Calculated properties

zircon (ZrSiO4)
functional: GGA-PBEsol
lowest optical phonon at the zone centre (negative if imaginary): 129.5 cm⁻¹
mean electronic relative permittivity: 4.190
long-wavelength refractive index (mean over directions): 2.047
birefringence (extraordinary less ordinary index): 0.057
lab value: electronic permittivity = 3.84 (zircon, at optical frequencies, approximate), refractive index = 1.923 (zircon, white light), size of the birefringence = 0.059 (zircon, at 589 nm, high type)

NaTe (#55)
functional: PBEsol+D4+SOC
volume: 27.1 Å³ per atom

Cu2CdSnSeTe3 (Cm), +1.5% uniaxial strain along [010]
functional: HSE
volume: 29.2 Å³ per atom

Sn3Se4TeS (#8)
functional: r2SCAN+rVV10
energy of formation: -0.40 eV per atom

GaAuTe2 (#1)
functional: HSE
remark: doubtful: it relaxed to a cell whose proportions differ from the given one's by over 8%
energy of formation: -0.27 eV per atom

Al2In2PSb3 (#156)
functional: DFT-LDA
volume: 28.6 Å³ per atom

inverse spinel Ga2MgO4 (#74)
functional: MN12-SX
calculated band gap: 4.78 eV

PdVS2 (#187)
functional: PET-OMat-S (machine-learned potential)
bulk modulus: 107 GPa

BaSiF6 (#225)
functional: PBEsol+D3
volume: 19.4 Å³ per atom
lab value: BaSiF6 (R-3m): volume = 13.08 Å³/atom (diffraction)

Ti2WAl (Fm-3m)
functional: GGA-PBEsol
volume: 15.6 Å³ per atom

MgK2SiS4 (#121)
functional: MACE-MPA-0 (machine-learned potential)
lowest optical phonon at the zone centre (negative if imaginary): 60.73 cm⁻¹

Al2B3N5 (#119), 4 GPa
functional: DFT-LDA
calculated smallest direct gap: 3.250 eV